1. CdFeC2O6 in R-3, #148: r²SCAN+rVV10 maximum local spin moment 3.589 Bohr magnetons
2. GdInCl6 in C2/c, #15: r²SCAN+D3(BJ) maximum local spin moment 6.758 Bohr magnetons
3. alpha-oxygen (O), -1% uniaxial strain along [010]: HSE06+D3 maximum local spin moment 0.831 Bohr magnetons, energy relative to the unstrained structure 0.243 meV atom⁻¹, uniaxial stress σ (positive in tension) -0.058 GPa
4. Cs3RbRhO4 in Cm, +3.6% shear strain between [010] and [100]: DFT-r2SCAN maximum local spin moment 1.625 Bohr magnetons, energy relative to the unstrained structure 1.071 meV atom⁻¹, shear stress component 0.391 GPa
5. AgCrP2S6 in P2/c, #13: MS0 (remark: not the ground state) maximum local spin moment 2.900 Bohr magnetons
6. CaMnF6 in C2/m, #12: DFT-PBEsol maximum local spin moment 2.676 Bohr magnetons, total energy with respect to the R-3 structure 1.84 meV atom⁻¹
7. KMnF3 in I4/mcm, #140, +1.5% uniaxial strain along [001]: DFT-r2SCAN (remark: not the ground state) maximum local spin moment 4.250 Bohr magnetons; vs measured: unstrained KMnF3 (Pnma): ordered moment = 4.8 μB (for Mn, 10 K, neutron powder diffraction)
8. Fe6PtPdNi2 in P4mm: HISS maximum local spin moment 3.369 Bohr magnetons
9. Ni2VTaO6 in R3, #146: DFT-PBEsol maximum local spin moment 1.372 Bohr magnetons
10. Cu2Cr3TaS8 in R-3m, spins 120° order: DFT-r2SCAN maximum local spin moment 2.673 Bohr magnetons, energy relative to the ferromagnetically initialized state 20.58 meV per Cr atom
11. Cs2FeBrF6 in I4/mmm, #139, -2.4% uniaxial strain along [110]: LDA+U maximum local spin moment 4.149 Bohr magnetons, energy relative to the unstrained structure 2.248 meV atom⁻¹, uniaxial stress σ (positive in tension) -1.721 GPa
12. CrPt7 in Fm-3m, #225: DFT-r2SCAN maximum local spin moment 3.463 Bohr magnetons, polycrystalline Poisson's ratio ν (Hill average) 0.374, polycrystalline longitudinal sound velocity 4.230 km s⁻¹, S-wave velocity of the polycrystalline material 1.900 km s⁻¹, θD from the mean sound velocity 257.9 K
13. AlVNb2O8 in Cm, #8, spins alternating (010) planes: DFT-r2SCAN maximum local spin moment 1.768 Bohr magnetons, energy difference E − EFM (reference initialized as FM) 1.08 meV per V atom
14. Cr3AgS8 in C2/m, #12: DFT-HSE06 maximum local spin moment 2.977 Bohr magnetons
15. VF3, ultrathin sheet: DFT-r2SCAN (remark: doubtful: the cells may be in different spin or electronic states, so their differences needn't come from the stated change) maximum local spin moment 1.933 Bohr magnetons
16. SrSn2NiF8 in P2/m: PBEsol+SOC maximum local spin moment 1.639 Bohr magnetons, largest magnitude of the atomic orbital moment μL 0.165 Bohr magnetons